First-principles data

Within PBEsol, CsCl-type tin(II) telluride is found to have an enthalpy of formation of -0.09 eV/atom. Experimentally, SnTe (Fm-3m) has a formation enthalpy of -61.9 kJ/mol (298.15 K).

the Fe-Pt compound Fe8Pt in I4/mmm (spins ferromagnetic) was studied in PBEsol, where its density of states within about 0.2 eV of the Fermi energy equals 0.870 states/eV per atom, its electron spin polarization in an energy window around E_F equals 9.40 % and its max. atomic spin moment m_s equals 2.461 μ_B.

C5 Fe1 O5 in C2/c (at 0.5 GPa) was studied in LAK, where its theoretical smallest direct gap equals 3.845 eV.

Within SCAN, CrB-type ScSi in Cmcm (at 2 GPa) is found to have a density of states within about 0.2 eV of the Fermi energy of 0.479 states/eV per atom and a Fermi-surface average of v_F of 4.662 10⁵ m/s.

Within r2SCAN+D3(BJ), As1 Ge1 Se1 in Pnna (+3% uniaxial strain along [100]) is found to have a cell volume per atom of 25.8 A^3/atom. In experiments on unstrained As1 Ge1 Se1 (Pnna), the volume is 24.94 Å³/atom (diffraction).

Within SevenNet-0 (machine-learned potential), As2 Ba1 Mg2 O8 in R-3 is found to have an enthalpy of formation of -2.17 eV/atom.

Within PBEsol, niobium indium fluoride (NbInF3) in Pm-3m is found to have a cell volume per atom of 15.4 A^3/atom.

rubidium beryllium antimonide (RbBeSb) in P63/mmc was studied in PBEsol, where its theoretical electronic band gap equals 0.58 eV.

UAs2 in Pnma (+2.4% biaxial strain in the (100) plane) was studied in r²SCAN, where its magnetic moment per atom equals 0.67 μB/atom.

Within M06-2X, Ge1 O8 Pb3 in P2 is found to have a theoretical smallest direct gap of 4.073 eV.

Within PBEsol, Br6 Sb1 Tl1 Zn1 in P312 (on the lattice of TlCdSbBr6) is found to have a C13 of 8.84 GPa, a C33 of 12.77 GPa, a C44 of 5.65 GPa, a Voigt-Reuss-Hill Poisson ratio ν_VRH of 0.315, a polycrystalline longitudinal sound velocity of 2.148 km/s and a polycrystalline shear wave velocity of 1.117 km/s.

the Fe-Ir-Zn compound FeIr2Zn in P4/mmm was studied in PBEsol, where its lattice parameter along the a axis equals 2.715 Å, its unit-cell parameter c equals 7.121 Å, its crystal density equals 15.99 g/cm^3, its mean nearest-neighbor separation equals 2.584 Å, its shortest Zn–neighbor distance in the first coordination shell equals 2.691 Å and its maximum distance from Zn to its first-shell neighbors equals 2.715 Å.

cesium silver copper telluride (Cs2AgCuTe2) in P-6m2 was studied in AM05, where its B_0 equals 30 GPa.

the Co-Pt compound CoPt in P4/nmm was studied in r²SCAN, where its cell volume per atom equals 13.2 A^3/atom. Measurements on CoPt (P4/mmm) find a volume of 13.34 Å³/atom (diffraction).

Within SCAN+rVV10, ruthenium palladium silicide (RuPdSi4) in R-3m is found to have a density of states within about 0.2 eV of the Fermi energy of 0.334 states/eV per atom.

ordered ZnSe0.125Te0.875 in Pmm2 was studied in PBEsol, where its enthalpy of formation equals -0.42 eV/atom.

sodium actinium iron hydride (NaAcFeH6) in P3m1 was studied in PET-OMat-S (machine-learned potential), where its B_0 equals 48 GPa.

Within GW (G0W0 from r2SCAN), barium lithium antimonide (BaLi4Sb2) in R-3m (+2.25% shear strain between [0001] and [11-20]) is found to have a theoretical electronic band gap of 1.23 eV.

Within HSE06, BaCu3InS4 in Ama2 is found to have an onset of the high-absorption region (α ≥ 10/μm) of 2.990 eV, a reflectance R at λ = 589 nm of 22.31 %, a RI at 589 nm of 2.790, a 589 nm extinction coefficient of 0.007, a RI at 193 nm of 2.552 and a 193 nm extinction coefficient of 1.443.

zinc aluminum tin nitride (ZnAl2SnN4) in Pm was studied in SOGGA11, where its polycrystalline shear wave velocity equals 3.991 km/s and its elastic Debye temperature θ_D equals 581.8 K.

the Ir-Ag-Cu-Al compound IrAgCu2Al4 in P3m1 was studied in rev-vdW-DF2 (remark: doubtful: it includes the strain energy of another functional's geometry), where its enthalpy of formation equals -0.36 eV/atom.

BaHSeI in P63mc (on the lattice of BaHSI) was studied in DD-PBE0, where its theoretical smallest direct gap equals 5.147 eV.

CsCl-type MnPd (-1.2% biaxial strain in the (001) plane) was studied in PBEsol (remark: not the ground state), where its density of states within about 0.2 eV of the Fermi energy equals 0.561 states/eV per atom, its Fermi-surface average of v_F equals 4.874 10⁵ m/s, its electron spin polarization in an energy window around E_F equals -54.49 %, its max. atomic spin moment m_s equals 3.881 μ_B, its MAE (positive for easy axis) equals -0.041 meV atom⁻¹ and its K_u equals -0.458 MJ/m³. In experiments on unstrained MnPd (P4/mmm), the ordered moment is 4.4 μB (for Mn, neutron diffraction).

niobium vanadium silicide (Nb2VSi2) in P4/mbm was studied in SCAN, where its enthalpy of formation equals -0.62 eV/atom.